Simulation summary

When VO2 [Imma, #74] (spins alternating (100) planes) is calculated with DFT (PBEsol), the volume is 16 Å³ per atom. In experiments on VO2 (P21/c), the volume is 9.84 Å³/atom (diffraction).
We ran MACE-MPA-0 (machine-learned potential) on CsMgF3 [Pm-3m, #221] (+1.5% uniaxial strain along [111]) and found that its volume is 15 Å³ per atom.
We ran DFT (PBEsol) on Si2VMo2N5 [R3m, #160] and found that its volume is 9 Å³ per atom.
When Bi2SSeTe [R3m] (-0.5% biaxial strain in the (0001) plane) is calculated with SevenNet-l3i5+D3(BJ) (machine-learned potential), the volume is 29 Å³ per atom.
When TaTi3Si4 [Pmmm, #47] (-2.4% biaxial strain in the (100) plane) is calculated with MACE-MPA-0 (machine-learned potential), the volume is 15 Å³ per atom.
When Ni4ZnO5 [Immm] (-0.75% biaxial strain in the (001) plane) is calculated with PET-OMat-S (machine-learned potential), the volume is 10 Å³ per atom.
We ran PBE+U on Mn2CuAs2O8 [P21/c] and found that its volume is 14 Å³ per atom.
We ran DFT (PBEsol) on Cr2CN [P4/mmm] (remark: not the ground state) and found that its volume is 8 Å³ per atom.
We ran MACE-MPA-0 (machine-learned potential) on CuAu-ordered GaP0.5As0.5 (-1.6% biaxial strain in the (001) plane) and found that its volume is 22 Å³ per atom.
We ran DFT-LDA on zinc-blende GaSb [F-43m] (+1.5% uniaxial strain along [111]) and found that its volume is 28 Å³ per atom.
When wurtzite InAs is calculated with DFT (PBE), the volume is 30 Å³ per atom. Experimentally, InAs (F-43m) has a volume of 27.79 Å³/atom (diffraction).
We ran SevenNet-0 (machine-learned potential) on SnO2 [P6222, #180] and found that its volume is 23 Å³ per atom. Experiment gives SnO2 (P42/mnm) a volume of 11.91 Å³/atom (diffraction).
When Nb3Te4 [P63/m] (-2% uniaxial strain along [1-100]) is calculated with r2SCAN meta-GGA, the volume is 26 Å³ per atom. Measurements on unstrained Nb3Te4 (P63/m) find a volume of 25.69 Å³/atom (diffraction).
When Nb3Al5 [Pmmm] is calculated with PET-OMAD-S (machine-learned potential), the volume is 16 Å³ per atom.
We ran AM05 on cubic SrF2 [Fm-3m, #225] and found that its volume is 16 Å³ per atom. In experiments on SrF2 (Fm-3m), the volume is 15.54 Å³/atom (diffraction).
When HfTaNbC3 [I4mm] is calculated with SevenNet-l3i5 (machine-learned potential), the volume is 12 Å³ per atom.
We ran PET-MAD-S 1.6 (machine-learned potential) on ε-FeSi-type NiSi (-0.8% biaxial strain in the (001) plane) and found that its volume is 11 Å³ per atom. In experiments on unstrained NiSi (Pnma), the volume is 12.10 Å³/atom (diffraction).
When GaAl2N3 [Cm, #8] (+0.75% biaxial strain in the (010) plane) is calculated with PET-OMAD-S (machine-learned potential), the volume is 11 Å³ per atom.
When HfZr2TiN4 [Pmm2, #25] (+2% biaxial strain in the (001) plane) is calculated with PET-MAD-S 1.6 (machine-learned potential), the volume is 12 Å³ per atom.
We ran PET-OMat-S (machine-learned potential) on HfZrO4 [I41/a] (+2% biaxial strain in the (001) plane) and found that its volume is 12 Å³ per atom.
We ran DFT (PBEsol) on Au2In3 [C2/m, #12] and found that its volume is 23 Å³ per atom.
We ran DFT (PBE) on marcasite-type OsP2 [Pnnm] (-0.8% uniaxial strain along [010]) and found that its volume is 15 Å³ per atom. When unstrained OsP2 (Pnnm) is measured, the volume is 14.64 Å³/atom (diffraction).
When RbNb2O5 [Cmmm, #65] (-1.5% biaxial strain in the (001) plane) is calculated with PET-MAD-S 1.6 (machine-learned potential), the volume is 12 Å³ per atom.
When W3TlO9 [P6mm, #183] (-2.4% biaxial strain in the (10-10) plane) is calculated with PET-OMat-S (machine-learned potential), the volume is 14 Å³ per atom.